Simulation summary

Measurements on MgLa2TiO6 (P21/c) find a volume of 12.10 Å³/atom (diffraction). When MgLa2TiO6 (space group R-3) is calculated with DFT (PBEsol), the atomic volume is 12.0 Å3/atom. We ran QSGW on Al1 Ga2 P2 Sb1 (space group Cm) and found that its calculated lowest direct bandgap is 1.789 eV. We ran optB88-vdW on Sr2Rh (space group Fm-3m) and found that its D(E) averaged from about 0.2 eV below to about 0.2 eV above EF is 0.917 states/eV per atom and its Fermi-surface average of vF is 3.481 10⁵ m/s. We ran EAM (force field) on Ag8 Au1 Cu3 (space group C2/m) and found that its compression modulus is 118 GPa. When Cs1 H2 Li1 (space group R3m) is calculated with DFT (PBEsol), the softest optical mode frequency at q = 0 (negative if unstable) is -124.5 cm⁻¹, the mean clamped-ion dielectric constant is 4.179, the n_avg (long-wavelength limit, mean over directions) is 2.044 and the ne − no is 0.098. We ran r2SCAN+SOC on Pd1 Rb2 S2 (space group Immm) (ε_[100] = +0.5%, uniaxial) and found that its atomic volume is 26.6 Å3/atom. When TaPt2SSe5 (space group P3m1) (at 3 GPa) is calculated with r2SCAN+D3(BJ), the D(E) averaged from about 0.2 eV below to about 0.2 eV above EF is 0.282 states/eV per atom. We ran DFT (PBEsol) on Al3 As2 In1 N2 (space group P3m1) (using the GaAl3N2As2 cell parameters) and found that its D(E) averaged from about 0.2 eV below to about 0.2 eV above EF is 0.104 states/eV per atom. We ran PET-OMat-S (machine-learned potential) on As1 Bi2 Sb5 Ti4 (space group Amm2) (+1.2% isotropic strain within the (010) plane) and found that its atomic volume is 22.5 Å3/atom. When Na1 Te1 (space group R3m) is calculated with r2SCAN meta-GGA, the calculated lowest direct bandgap is 0.409 eV. When In3AlAs4 (space group Amm2) (on the lattice of In3AlP4) is calculated with r2SCAN meta-GGA, the mean nearest-neighbor separation is 2.466 Å and the mean As-site bond distance (CN = 4) is 2.512 Å. When Ca1 Cu1 La1 Ni1 (space group Amm2) is calculated with r2SCAN meta-GGA, the softest optical mode frequency at q = 0 (negative if unstable) is 79.80 cm⁻¹. We ran PET-OMat-S (machine-learned potential) on F6 Mo1 Sr1 (space group P312) (-0.8% isotropic strain within the (11-20) plane) (remark: without LO-TO splitting) and found that its top zone-centre optical mode is 584 cm⁻¹. Experiment gives unstrained BAs (F-43m) a volume of 13.63 Å³/atom (diffraction). When w-boron monoarsenide (ε_[0001] = -3%, uniaxial) is calculated with GFN1-xTB (tight binding), the atomic volume is 12.8 Å3/atom. When BaCu3O4 (space group Cmmm) is calculated with sX-LDA (remark: doubtful), the calculated energy gap is 3.05 eV. We ran PBEsol+DMFT on Co3 N1 Pt1 (space group Pm-3m) and found that its largest long-lived d-shell local moment in the paramagnetic state is 0.890 Bohr magnetons, its max. d-shell μ_inst is 1.652 Bohr magnetons and its quasiparticle mass enhancement is 2.422. In the lab, unstrained Bi2Se2Te (alloy, R-3m) shows a band gap of 0.25 eV (ARPES at 10-80 K). When skippenite (Bi2Se2Te) (-0.75% isotropic strain within the (0001) plane) is calculated with r2SCAN+D3(BJ), the calculated lowest direct bandgap is 1.054 eV. We ran r2SCAN meta-GGA on aluminium monoxycarbide (space group P-4m2) (+4.5% isotropic strain within the (001) plane) and found that its perpendicular strain ε⊥ along the (001) normal is -6.479 %. We ran r2SCAN-L on As1 C2 Hf4 Sn1 (space group P-6m2) and found that its formation enthalpy is -0.94 eV per atom. When LaPd2PtAuAg (space group Cm) is calculated with DFT (PBEsol), the atomic volume is 18.4 Å3/atom. We ran DFT (PBEsol) on anatase titanium(IV) oxide ([001], [100] shear strain component = +1.5%) (remark: doubtful: the differences between the cells may be largely numerical noise or rounding) and found that its softest optical mode frequency at q = 0 (negative if unstable) is 134.9 cm⁻¹. When Cu4 Si2 Zr3 (space group P-62m) (using the Zr3Cu4Ge2 cell parameters) is calculated with r2SCAN meta-GGA, the mean nearest-neighbor separation is 2.525 Å and the mean Si-site bond distance (CN = 9) is 2.677 Å. When K3 Lu1 O8 Ta2 (space group P-3m1) is calculated with HSE06 hybrid DFT, the calculated lowest direct bandgap is 5.948 eV. When Hf2V3Co (space group R-3m) (+1% uniaxial strain along [11-20]) is calculated with HSEsol, the atomic volume is 15.0 Å3/atom. When As1 O4 Sb1 (space group I4_1/a) is calculated with HSE06 hybrid DFT (remark: without LO-TO splitting), the top zone-centre optical mode is 814 cm⁻¹. When Pb1 Se2 Sr1 (space group P4/mmm) is calculated with PBEsol on HSE06 bands+SOC, the isotropically averaged electron mobility μe at 300 K is 359.2 cm²/Vs, the ab-plane electron mobility μe at T = 300 K is 366.4 cm²/Vs, the c-axis component of the electron mobility tensor at 300 K is 344.8 cm²/Vs, the μh (300 K, directional average) is 263.5 cm²/Vs, the hole drift mobility μp (⊥ c, T = 300 K) is 273.3 cm²/Vs and the c-axis μp at 300 K is 243.9 cm²/Vs. In experiments on unstrained AlSb (F-43m), the band gap is 1.6 eV. We ran DFT (PBEsol) on zinc-blende aluminium antimonide (-1% isotropic strain within the (111) plane) and found that its calculated energy gap is 1.05 eV. In the lab, LiLaTiO4 (P4/nmm) shows a volume of 12.28 Å³/atom (diffraction). We ran PET-MAD-S 1.6 (machine-learned potential) on Ruddlesden–Popper LiLaTiO4 and found that its atomic volume is 12.2 Å3/atom. We ran MS2 on As2 Ba1 Ti1 (space group P6_3/mmc) (+1.2% isotropic strain within the (0001) plane) and found that its D(E) averaged from about 0.2 eV below to about 0.2 eV above EF is 0.250 states/eV per atom. We ran DFT (PBEsol) on Cu2HgGeS2Te2 (space group Fmm2) (+0.8% biaxial strain in the (010) plane) and found that its softest optical mode frequency at q = 0 (negative if unstable) is 25.24 cm⁻¹. When B4 Nb3 Ti1 (space group Cm) is calculated with optB88-vdW, the D(E) averaged from about 0.2 eV below to about 0.2 eV above EF is 0.292 states/eV per atom. When Bi1 La1 Na2 S3 Te1 (space group Pm) (ε_[001] = +1%, uniaxial) is calculated with DFT (PBEsol), the εs is 24.4.